Computed values

Task: estimate the r2SCAN result for Ge4 Hg10 Pb1 Te20 in #82.
Answer: enthalpy of formation -0.1 eV per atom

Q: What does r2SCAN give for O7 Pt2 Sc2 in #227?
A: The enthalpy of formation is -2.2 eV per atom.

Task: estimate the HSE06 result for Hg10 Pb1 S8 Tc1 Te4 in #1.
Answer: theoretical band-gap energy 0.6 eV

Q: What does r2SCAN give for KSrCaNF2 in P3m1?
A: The volume is 18 Å³ per atom.

Q: What does HSE06 give for Cd3 Mg1 Te4 in #121?
A: The theoretical minimum direct energy gap is 1.95 eV and the theoretical E$_g$ (with SOC) is 1.66 eV.

Task: estimate the r2SCAN+rVV10 result for SbAs2I9 in P1.
Answer: modulus of elasticity in shear 9 GPa and Young's modulus of elasticity 21 GPa

Task: estimate the r2SCAN+rVV10 result for As1 La1 Te1 in #62.
Answer: volume 29 Å³ per atom
In the lab, it shows a volume of 28.05 Å³/atom (153 K, diffraction).

Q: What does r2SCAN give for spinel CdAl$_2$O$_4$?
A: The incompressibility is 196 GPa.

Task: estimate the r2SCAN+rVV10 result for B14 Ba3 in #123.
Answer: volume 13 Å³ per atom

Q: What does r2SCAN+rVV10 give for Ca$_8$(OH)$_{14}$Te·H$_2$O in #8?
A: The ρ$_{calc}$ is 2.40 g/cm3, the decomposition energy ΔE$_d$ (compound minus competing phases) is 43 meV/atom and the atomisation energy per atom is 4.44 eV per atom.

Q: What does HSE06, as a correction to r2SCAN+rVV10 give for a (100)-oriented surface of La4 O4 S2 Se1 in #38 (remark: a learned potential puts a cut that couldn't be used 0.10 J/m² lower)?
A: The ionization potential from the HSE06 hybrid functional is 5.29 eV and the depth of the HSE06 conduction band edge below the vacuum level at the most stable surface is 2.12 eV.

Q: What does DD-RSH-CAM with spin-orbit coupling give for NaAgP6O16 in P1?
A: The theoretical energy by which the lowest direct gap exceeds the band gap with the DD-RSH-CAM functional is 0.28 eV.

Task: estimate the PBEsol result for C4 Sc1 Ta1 W2 in #186.
Answer: enthalpy of formation -0.5 eV per atom

Task: estimate the r2SCAN result for N16 O9 W1 Zr15 in #146.
Answer: ρ$_{calc}$ 6.12 g/cm3 and atomisation energy per atom 7.06 eV per atom

Task: estimate the r2SCAN result for the (121) surface of Sr2GaTaO6 in I4/m.
Answer: E$_{vac}$ − E$_{VBM}$ 5.5 eV

Q: What does r2SCAN+rVV10 give for O3 Sn2 in #29?
A: The exfoliation energy is 26.8 meV/Å^2.

Q: What does r2SCAN give for the (151) surface of Pt3Si in Cmcm?
A: The H$_2$O adsorption energy ΔE$_{ads}$ in the molecular state from r2SCAN is -0.44 eV.

Q: What does r2SCAN+rVV10 give for In1 O2 Y1 in #166?
A: The ρ$_{calc}$ is 5.98 g/cm3, the decomposition energy ΔE$_d$ (compound minus competing phases) is 315 meV/atom and the atomisation energy per atom is 5.71 eV per atom.

Task: estimate the RPBE result for a (100)-oriented surface of Rh1 Sb1 Se1 in #198.
Answer: E$_{ad}$ of H using RPBE -0.02 eV

Q: What does the study of adsorption in the RPA (on RPBE's orbitals and structures) give for the (001) surface of ZrPd2Pt in Cmcm (sites: 2)?
A: The energy of on-top CO relative to the most favourable alternative site in the random-phase approximation is -0.16 eV.

Q: What does r2SCAN give for Pt12 Th1 in #139?
A: The volume is 17 Å³ per atom.

Task: estimate the r2SCAN result for Al4 Ru4 Ta1 in #65.
Answer: magnetization M 0.0 μB/atom

Task: estimate the r2SCAN result for N35 O5 Sc39 Sr1 in #83.
Answer: magnetization M 0.0 μB/atom

Q: What does r2SCAN+rVV10 give for Al1 Zn15 in #187?
A: The magnetization M is 0.0 μB/atom.

Q: What does HSE06 give for KMg6AlGe3O13(OH)F in P1?
A: The theoretical band-gap energy is 4.3 eV.

Q: What does r2SCAN give for a (101)-oriented surface of Al4 Fe1 Os1 in #141 (without spin polarization) (remark: may be polar)?
A: The γ$_{surf}$ is 2.4 J/m2.

Q: What does r2SCAN give for Ge1 La2 Pd1 in #11?
A: The volume is 27 Å³ per atom.

Q: What does rev-vdW-DF2 give for beta-InSe?
A: The magnetization M is 0.0 μB/atom.

Task: estimate the r2SCAN result for Ag3CrF6 in C2/c.
Answer: ρ$_{calc}$ 6.00 g/cm3, decomposition energy ΔE$_d$ (compound minus competing phases) -3 meV/atom and atomisation energy per atom 3.71 eV per atom

Task: estimate the r2SCAN result for Ba1 Ca8 Cu6 Hf16 Se1 Te12 Y4 in #123.
Answer: enthalpy of formation -1.0 eV per atom

Q: What does HSE06 give for YAlBr6 in P-1?
A: The theoretical band-gap energy is 4.3 eV.

Q: What does HSE06 give for Li11 Nb3 O17 W1 in #8?
A: The theoretical minimum direct energy gap is 4.81 eV, the theoretical E$_g$ (with SOC) is 4.70 eV, the ρ$_{calc}$ is 4.38 g/cm3 and the decomposition energy ΔE$_d$ (compound minus competing phases) is 62 meV/atom.